{"compound": "L12-ordered Fe3Pt", "method": "RPBE", "cell parameter a [Å]": 3.775, "experiment": "a = 3.727 Å"}
{"compound": "manganous sulfate", "space_group": "Cmcm, #63", "method": "HSEsol", "formation enthalpy [eV/atom]": -1.81, "experiment": "formation enthalpy = -254.6 kcal/mol (298 K, evaluated from literature data)"}
{"compound": "CaB3O3(OH)5·4H2O", "space_group": "P21/c", "method": "BEEF-vdW", "cell parameter a [Å]": 8.608, "lattice parameter b [Å]": 12.481, "lattice parameter c [Å]": 10.867, "β [deg]": 114.09}
{"compound": "B2 HfRu", "method": "r2SCAN+D3", "magnetization M [μB per atom]": 0.00}
{"compound": "orthorhombic perovskite samarium scandium oxide", "method": "PBE+D3", "shear modulus (isotropic average) [GPa]": 84.9, "isotropic Young's modulus [GPa]": 218, "ν_iso": 0.285, "second-order elastic constant C11 [GPa]": 300, "second-order elastic constant C12 [GPa]": 116, "second-order elastic constant C13 [GPa]": 126}
{"compound": "NaYbP2S6", "space_group": "P-1, #2", "method": "revPBE+D3", "formation enthalpy [eV/atom]": -0.88}
{"compound": "sodium iodide", "space_group": "Fm-3m, #225", "method": "r2SCAN meta-GGA", "second-order elastic constant C33 [GPa]": 35.6, "second-order elastic constant C44 [GPa]": 8.1, "second-order elastic constant C66 [GPa]": 8.1, "experiment": "C44 = 7.4 GPa (295 K)"}
{"compound": "yellow-phase caesium tin iodide", "system": "on the r2SCAN+rVV10 structure", "method": "evGW0", "computed energy band gap [eV]": 3.53}